At the HISS level, the (110) facet of TaZn8 [I4/mmm] (11.6 Å film) shows a calculated band gap of 0.00 eV.
At the DFT-r2SCAN level, the (110) facet of YHfCu4 [P4/mmm] (9.4 Å film) shows a mean distance to the nearest neighbour of 2.617 Å, a distance between the film's outermost nuclei of 7.830 Å and a shortest distance between two atoms of 2.492 Å.
According to SOGGA, the neutral Hg vacancy (next to 1 As and 1 Cl) in Hg2AsCl2 [C2/m] (40-atom cell, from the pure elements) (remark: doubtful: it includes the strain energy of another functional's geometry) has a formation energy of 2.90 eV.
According to DFT-r2SCAN, the (010) facet of BiIn3Se6 [P21/m] (4.1 Å film) has an ionization energy of 5.82 eV.
At the DFT (LDA) level, the (110) surface of AgCu9 [P4/mmm] (3.7 Å film) (remark: doubtful: it includes the strain energy of another functional's geometry) shows a surface energy of 2.19 J/m2.
At the PET-OMat-S (machine-learned potential) level, Mg4ZrZn5 [P4/mmm] (remark: without LO-TO splitting) shows a highest zone-center phonon frequency of 224 cm-1.
At the GLLB-SC level, MgCdTe2 [Cm] shows a hole mass (harmonic mean over directions) of 0.363 m_e.
According to DFT-HSE06, neutral antisite Zn on the Au sublattice (12-fold site) in LaAu9Zn3 [P-1] (26-atom cell) has a density of states within about 0.4 eV of the Fermi level of 0.298 states/eV per atom.
At the DFT-HSE06 level, a neutral W vacancy (next to 1 Ge and 9 Si) in VW4Ge2Si8 [Fmm2] (45-atom cell) shows a density of states within about 0.4 eV of the Fermi level of 0.220 states/eV per atom.
According to DFT-HSE06, the (11-20) facet of ordered AlP0.5As0.5 [R-3m] (3.6 Å film) has a calculated smallest direct gap of 0.921 eV.
At the BEEF-vdW level, CaMgIn [P4/nmm] shows an elastic constant C11 of 28.83 GPa, an elastic constant C12 of 42.75 GPa, an elastic constant C13 of 25.07 GPa, an elastic constant C33 of 53.25 GPa and an elastic constant C44 of 21.64 GPa.
At the HLE17 level, the neutral O vacancy (site 5 of 8) in TiGeO4 [Cm] (36-atom cell) shows a calculated widest gap near the Fermi level of 1.540 eV and a calculated gap between filled and empty levels of 1.540 eV.
At the DFT-r2SCAN level, Fe2CoNi [R3m] shows a volume of 11.3 Å³/atom.
According to DFT-PBEsol, Mn2FeAl3 [P4/mmm] has a lattice constant a of 2.834 Å, a lattice constant c of 9.072 Å, a density of 5.623 g/cm³, a mean distance to the nearest neighbour of 2.486 Å and a shortest distance between two atoms of 2.430 Å.
At the DFT-r2SCAN level, Li substituting for Cu (site 1 of 2) in Ag3Cu4 [R3] (6.25% Li) shows a lattice constant a of 7.158 Å, a lattice constant c of 6.670 Å, a mean distance from the doped site to its 12 nearest neighbours of 2.720 Å and a change in volume per atom of 0.329 %.
At the r²SCAN+rVV10 level, the (100) facet of BaPd2GeAs [I4/mmm] (8.8 Å film) shows a density of states within about 0.2 eV of the Fermi level of 0.465 states/eV per atom.
At the HISS level, In replacing Sn in Sc3Ir2NiSn3 [P-62m] (11.1% In) shows a density of states within about 0.4 eV of the Fermi level of 0.248 states/eV per atom.
According to r²SCAN+SOC, P replacing N in Hf6InN [R-3] (1 in 4) has a substitution energy of 2.38 eV.
According to DFT-r2SCAN, the (100) surface of Pb3O4 [Pbam] (10.2 Å film) has an ionization energy of 6.32 eV.
At the DFT-HSE06 level, Y replacing Sn in yuanjiangite (AuSn) (25% Y) shows a density of states within about 0.4 eV of the Fermi level of 0.357 states/eV per atom.
At the DFT-PBEsol level, neutral antisite Pd on the Fe sublattice in Fe2Pd6Au [Fmmm] (27-atom cell) (remark: doubtful) shows a net spin moment of the cell of 22.13 μB.
According to PET-MAD-S 1.6 (machine-learned potential), As replacing Nb in A15 triniobium aluminide (1 in 24) has a substitution energy of -0.60 eV.
At the DFT-HSE06 level, edgarite (Nb3FeS6) [P6322] shows a largest spin moment on one atom of 1.739 μB. Measurements on it find an ordered moment of 3.8 μB (for Fe, 4.2 K).
According to DFT-HSE06, TlPb11Sn4S8Se8 [P-1] has a calculated widest gap near the Fermi level of 0.492 eV and a calculated gap between filled and empty levels of 0.000 eV.
At the DFT-HSE06 level, delafossite copper scandium oxide [R-3m] shows a calculated band gap of 3.63 eV. Experiment gives it an optical gap of 3.88 eV (3-layer polytype, powder, UV-vis absorption spectra).
According to WC, AuCu4Mg4 [I4/mmm] has a density of states within about 0.4 eV of the Fermi level of 0.303 states/eV per atom.
At the DFT-r2SCAN level, the (110) facet of Mg4GaSn5 [P4/mmm] (4.7 Å film) shows a surface energy of 0.48 J/m2.
At the rev-vdW-DF2 level, Sb replacing Te (site 2 of 2) in Pt3SSe3Te2 [Cm] (1 in 12) (remark: doubtful: it includes the strain energy of another functional's geometry) shows a substitution energy of -0.04 eV.
At the DFT-r2SCAN level, the (001) facet of BaIrIn2 [Cmcm] (16.1 Å film) shows a density of states within about 0.2 eV of the Fermi level of 0.500 states/eV per atom.
At the DFT-r2SCAN level, MgZrIrCo [F-43m] shows a lattice constant a of 6.279 Å.
According to mTASK, Zn2SnSiN4 [Pmn21] has a calculated band gap of 2.13 eV.
According to PET-OMat-S (machine-learned potential), neutral interstitial Se in Zn7Se5Te2 [R3m] (42-atom cell, from the pure elements) has a formation energy of 1.63 eV.